Computed values

crystal; symmetry; system; theory; mean atomic volume [Å³/atom]; measured
tetragonal K₃AlF₆; I4/m; -; PET-MAD-S 1.6 (machine-learned potential); 15.4; -
trigonal Hf₃Mo₂Se₉Te; P3m1; -; r2SCAN+rVV10; 23.7; -
orthorhombic Si₃N; Cmmm; at 3 GPa; rev-vdW-DF2; 23.8; -
LaYAgAl; P4mm; -; r2SCAN-L; 25.5; -
monoclinic GeSnSTe; P2/m; -; DFT (r2SCAN); 25.7; -
hexagonal Sc₄GaC₂Sb; P6̄m2; -; r2SCAN+rVV10; 17.4; -
triclinic BeAg₂SnTe₃S; P1; -; DFT (LDA); 25.9; -
trigonal SnPt₃Te₈; P3̄m1; -; rev-vdW-DF2; 26.4; -
tetragonal FeSbO₄; I4₁md; +1.2% biaxial strain in the (001) plane; PET-OMat-S (machine-learned potential); 11.7; -
TiW2Mo4Al; R-3m; R-3m order with 50% unlike pairs; PET-OMat-S (machine-learned potential); 15.8; -
cubic MnHg₃Se₄; P4̄3m; +1% biaxial strain in the (111) plane; DFT (LDA); 26.8; -
triclinic C₆H₈N₁₀O₁₀; P1̄; -0.5% biaxial strain in the (001) plane; r2SCAN+D3(BJ); 9.8; unstrained C6H8N10O10 (P-1): volume = 10.11 Å³/atom (173 K, diffraction)
monoclinic InSbTe₂; C2/m; at 2 GPa; DFT (PBEsol); 33.8; -
trigonal Hg₃Zn₅S₆Te₂; P3m1; -1% uniaxial strain along [0001]; MACE-MPA-0 (machine-learned potential); 24.9; -
Co3PdNi4; C2/m; +2% biaxial strain in the (100) plane; DFT (PBEsol); 11.1; -
monoclinic TaMo₂W₃Al₂; C2; -; DFT (PBEsol); 15.4; -